| compound | symmetry | case | measured | theory | remark | result |
|---|---|---|---|---|---|---|
| CaCd2AsBi | P3m1 | - | - | GGA-PBEsol | - | density 6.890 g/cm3; average distance from each atom to its closest neighbor 2.854 angstrom; lattice parameter a 4.551 angstrom; length of lattice vector c 7.375 angstrom; average distance from the Cd site to its first coordination shell 2.949 angstrom |
| In2GaAs3 | Imm2 | - | - | GGA-PBEsol | - | cell volume per atom 26 Å3/atom |
| caesium antimonide | Fm-3m | at 2 gigapascals | Cs3Sb (cubic) at ambient pressure: band gap 1.6 eV | HSE | - | calculated energy band gap 1.4 eV |
| Hf2ZrS6 | - | 2D sheet, biaxially strained in plane by +2% | - | SCAN | - | EA 5.1 eV |
| Ga2AlSb3 | Imm2 | +1.2% (001) biaxial strain | - | GGA-PBE | - | energy relative to the unstrained structure 1.976 meV per atom; mean biaxial stress (tension positive) 0.886 GPa |
| FeCo2Ni | C2/m | - | - | GGA-PBE | - | formation energy per atom 0.0 eV per atom |
| AgPb2 | P6/mmm | - | - | GGA-PBE | - | formation energy per atom 0.2 eV per atom |
| Si3Sn | P-4m2 | - | - | GW (G0W0@PBE) | - | calculated energy band gap 0.6 eV |
| CoPt | Pm-3m | - | CoPt (P4/mmm): formation enthalpy -26.8 kJ/mol (ordered) | GGA-PBEsol | - | formation energy per atom 0.1 eV per atom |
| Ba2SnTiO6 | P4mm | starting from the Pm structure | - | DFT-LDA | doubtful: it includes the strain energy of another functional's geometry | relative energy vs. the P4mm polymorph 0.03 meV per atom |
| rock salt sodium fluoride | - | - | band gap 11.5 eV (approximate value) | GGA-PBE | - | calculated energy band gap 6.0 eV |
| KNbO3 | Pm-3m | - | KNbO3 (P4mm): volume 12.98 Å³/atom (diffraction) | GGA-PBE | - | cell volume per atom 13 Å3/atom |
| KTiOTe | Pmm2 | on the lattice of KTiOSe | - | GGA-PBE | - | DOS near E_F (about ±0.2 eV) 0.377 states/eV per atom; average v_F 1.727 10⁵ m/s; degree of spin polarisation around E_F 82.00 %; highest spin magnetic moment among all atomic sites 0.739 μ_B |
| CaMn2Pb2 | I4/mmm | FM ordering | - | DFT-LDA | - | DOS near E_F (about ±0.4 eV) 0.855 states/eV per atom; degree of spin polarisation around E_F -33.85 %; highest spin magnetic moment among all atomic sites 3.556 μ_B |
| dicopper oxide | Pn-3m | - | shear modulus 10.3 GPa (single crystal, ultrasonic), Young's modulus 30.12 GPa (cuprite), C11 121 GPa, C12 105 GPa (cuprite, simple cubic, quoted earlier experiment), C44 10.9 GPa (cubic) | r2SCAN+D4 | - | Hill-averaged shear modulus G_H 6.52 GPa; Young's modulus E in the Hill approximation 19.24 GPa; elastic constant C11 146.7 GPa; elastic constant C12 126.3 GPa; elastic constant C44 4.78 GPa |
| AlB2-type chromium diboride | - | - | - | BLYP | not the ground state | total magnetic moment per atom 0.5 μB/atom |